Task: estimate the MEAM (force field) result for the (100) surface of V5Pd (C2/m) (13.3 Å film).
Answer: specific surface energy 2.7 J m⁻²

Q: What does DFT (LDA) give for ZrRh26 (Fm-3m)?
A: The D(E) averaged from about 0.4 eV below to about 0.4 eV above EF is 1.347 states/eV per atom.

Task: estimate the DFT (r2SCAN) result for Ge substituting for P in In4NP2As (Pmm2) (1 in 8).
Answer: a 4.008 Å, length of lattice vector b 8.221 Å, c lattice constant 5.716 Å, ⟨d⟩ from the doped site to its 4 NNs 2.571 Å and ΔV_atom/V_atom 0.685 %

Q: What does DFT (r2SCAN) give for Cd(Sn) in NiAuSnSb (P3m1) (1 of 9 replaced)?
A: The a is 4.132 Å, the c lattice constant is 5.356 Å, the ⟨d⟩ from the doped site to its 6 NNs is 2.782 Å and the ΔV_atom/V_atom is -0.373 %.

Task: estimate the hybrid DFT (HSE06) result for the (11-20) surface plane of Hf2CSe (R3m) (5.1 Å thick).
Answer: calculated min. direct gap 0.192 eV

Task: estimate the BLYP result for BaPdAg2In4 (R-3m) (remark: doubtful).
Answer: D(E) averaged from about 0.2 eV below to about 0.2 eV above EF 0.407 states/eV per atom

Q: What does DFT (r2SCAN) give for Ga(Sn) in Sc5Sn3 (P63/mcm) (1 of 12 replaced)?
A: The a is 8.388 Å, the c lattice constant is 6.097 Å, the ⟨d⟩ from the doped site to its 11 NNs is 3.084 Å and the ΔV_atom/V_atom is -0.807 %.

Q: What does r2SCAN+SOC give for HfH2Se2 (C2/m) (remark: doubtful: it includes the strain energy of another functional's geometry)?
A: The E_form is -0.9 eV per atom.

Q: What does DFT (PBEsol) give for a neutral V vacancy in MgVCo2 (P4/mmm) (32-atom cell)?
A: The D(E) averaged from about 0.4 eV below to about 0.4 eV above EF is 0.817 states/eV per atom, the spin polarisation of the electronic states near the Fermi level is 3.69 %, the total magnetization of the cell is 2.811 μ_B and the maximum spin magnetic moment on a single atom is 0.229 μ_B.

In experiments on IrSbS (Pca21), a = 6.025, b = 6.025, c = 6.025 Å (diffraction, on the paper's own axes). In experiments on IrSbS (pyrite type, P213), the density is 10.45 g/cm³ (298 K, ordered, X-ray density).
Q: What does hybrid DFT (HSE06) give for IrSbS (Pca21)?
A: The a is 6.042 Å, the length of lattice vector b is 6.032 Å, the c lattice constant is 6.041 Å, the mass density is 10.44 g/cc, the mean nearest-neighbor separation is 2.441 Å and the separation of the closest pair of atoms is 2.420 Å.

Q: What does DFT (PBEsol) give for the (11-20) surface plane of Hf2CSn (R3m) (4.9 Å thick)?
A: The specific surface energy is 2.3 J m⁻².

Task: estimate the DFT (PBEsol) result for the (11-20) surface of Cs2LiIrBr6 (P-3m1) (14.9 Å film).
Answer: VBM depth below vacuum 5.1 eV

Task: estimate the HLE17 result for bismuth replacing iridium in L10 IrNb (sublattice concentration 1/16).
Answer: D(E) averaged from about 0.4 eV below to about 0.4 eV above EF 0.810 states/eV per atom

Task: estimate the DFT (PBEsol) result for the (11-20) surface plane of KClF6 (R-3) (7.5 Å thick).
Answer: VBM depth below vacuum 8.3 eV

Task: estimate the DFT (r2SCAN) result for Ga substituting for Ge in Ba3NiGe2O8 (P-3m1) (1 in 4).
Answer: total magnetization of the cell 5 μ_B and maximum spin magnetic moment on a single atom 1.996 μ_B

Q: What does hybrid DFT (HSE06) give for Ag(Pd) in Pd2B (Pnnm) (1 of 16 replaced) (remark: doubtful: it includes the strain energy of another functional's geometry)?
A: The substitution energy is 1.5 eV.

Task: estimate the DFT (r2SCAN) result for Ta2W4PS9Se2 (P1) (distant dopant pair) (remark: doubtful: it includes the strain energy of another functional's geometry).
Answer: binding energy Eb of the defect pair (negative for attraction) -0.017 eV

Q: What does GAM give for Ca4Mg3 (I4/mmm)?
A: The D(E) averaged from about 0.4 eV below to about 0.4 eV above EF is 0.799 states/eV per atom.

Task: estimate the DFT (PBEsol) result for Ga substituting for In (next to 4 N) in In3AlN3P (P3m1) (1 in 12).
Answer: D(E) averaged from about 0.4 eV below to about 0.4 eV above EF 0.103 states/eV per atom

Task: estimate the hybrid DFT (HSE06) result for MnBiSe2Br (Pnma) (remark: not the ground state).
Answer: E_form -0.8 eV per atom

Task: estimate the DFT (PBEsol) result for neutral H(i) in MgZr2In (I4/mmm) (32-atom supercell, elemental reference states).
Answer: energy of formation -0.7 eV

Task: estimate the rMS-RPBEl result for the (110) surface plane of LiMgPtSb (F-43m) (4.6 Å thick) (remark: doubtful: it includes the strain energy of another functional's geometry).
Answer: specific surface energy 0.6 J m⁻²

Q: What does DFT (PBEsol) give for a (11-20) slab of NiSnBi (~8 Å thick, indexed on the ordered crystal's axes, outermost Sn replaced by Pb) (remark: doubtful)?
A: The D(E) averaged from about 0.2 eV below to about 0.2 eV above EF is 0.541 states/eV per atom.

Q: What does r2SCAN+rVV10+SOC give for neutral Vac(Pt) (next to 11 Pt and 1 Sb) in Pt8Sb (I4/mmm) (simulation box of 27 atoms)?
A: The D(E) averaged from about 0.4 eV below to about 0.4 eV above EF is 0.914 states/eV per atom.

Q: What does DFT (LDA) give for a neutral Cu interstitial in ScMnF5 (C2/c) (28-atom cell)?
A: The total magnetization of the cell is 19 μ_B and the maximum spin magnetic moment on a single atom is 4.862 μ_B.

Task: estimate the BEEF-vdW result for the (110) surface of Ba2CaFeO6 (Fm-3m) (11.5 Å film).
Answer: D(E) averaged from about 0.2 eV below to about 0.2 eV above EF 0.415 states/eV per atom, spin polarisation of the electronic states near the Fermi level -98.01 % and maximum spin magnetic moment on a single atom 2.279 μ_B

Task: estimate the hybrid DFT (HSE06) result for the (110) surface plane of MgAgP (F-43m) (6.4 Å thick).
Answer: calculated band-gap energy 0.6 eV

Task: estimate the r2SCAN-L result for Zn3Si2GeP6 (C2).
Answer: electron effective mass m* 0.23 m_e

Task: estimate the DFT (PBEsol) result for vanadium incorporated on the germanium sublattice in orthorhombic MgGeN2 (Pna21) (1 of 8 replaced).
Answer: total magnetization of the cell 1 μ_B and maximum spin magnetic moment on a single atom 0.734 μ_B

Q: What does DFT (PBEsol) give for YScCS (P63mc)?
A: The E_form is -1.3 eV per atom.

Task: estimate the hybrid DFT (HSE06) result for the (010) surface plane of Cu2ZnSiSSe3 (Cm) (3.8 Å thick).
Answer: calculated band-gap energy 2.9 eV

Task: estimate the DFT (r2SCAN) result for neutral Vac(P) in La6SiP2S3 (C2/m) (36-atom supercell, elemental reference states).
Answer: energy of formation 4.3 eV